Calculated properties

1. hexagonal-diamond Ge [P63/mmc], -1% uniaxial strain along [1-100]: DFT-r2SCAN (remark: doubtful: the gap is so narrow that the bands may be crossed or inverted) calculated minimum direct band gap 0.105 eV
2. Ge3Si11 [R3m, rhombohedral]: DFT-HSE06 calculated minimum direct band gap 1.897 eV, direction-averaged hole mass mh (harmonic mean) 0.198 m_e
3. half-Heusler ZrNiGe, +3% biaxial strain in the (001) plane, other dimensions held: DD-RSH-CAM calculated minimum direct band gap 0.859 eV
4. SnCl3Br [Pmn21, orthorhombic], at 1.5 GPa: r²SCAN+D3(BJ) calculated minimum direct band gap 3.196 eV
5. NaCl, +2.4% biaxial strain in the (110) plane, other dimensions held: DFT-HSE06 calculated minimum direct band gap 6.313 eV; vs measured: unstrained NaCl (NaCl structure, Fm-3m): band gap 8.6 eV
6. Au3PSe4 [Pmn21]: LDA (VWN) calculated minimum direct band gap 0.472 eV
7. Ga4Al3PAs6 [R3m], -3% uniaxial strain along [0001]: rSCAN calculated minimum direct band gap 1.143 eV
8. NaLi2BiBr6 [R-3, rhombohedral], +2.25% biaxial strain in the (0001) plane, other dimensions held: DFT-HSE06 calculated minimum direct band gap 4.263 eV
9. zincblende BN, +4.5% shear strain between [110] and [001]: revM11 calculated minimum direct band gap 15.16 eV; vs measured: BN (hexagonal (layered), P63/mmc): smallest direct gap 6.42 eV (film, 300 K, photocurrent excitation spectroscopy)
10. CuAlSnS4 [I-4, tetragonal]: DD-RSH-CAM calculated minimum direct band gap 3.110 eV
11. SnPtS3Se [Cm], +2% uniaxial strain along [001]: HSE06+D3(BJ) calculated minimum direct band gap 1.806 eV, energy relative to the unstrained structure 3.554 meV per atom, uniaxial stress (+ tensile, − compressive) 2.810 GPa
12. ordered Sc0.75Ga0.25N [Cmmm, orthorhombic], -0.5% biaxial strain in the (010) plane: N12-SX calculated minimum direct band gap 1.568 eV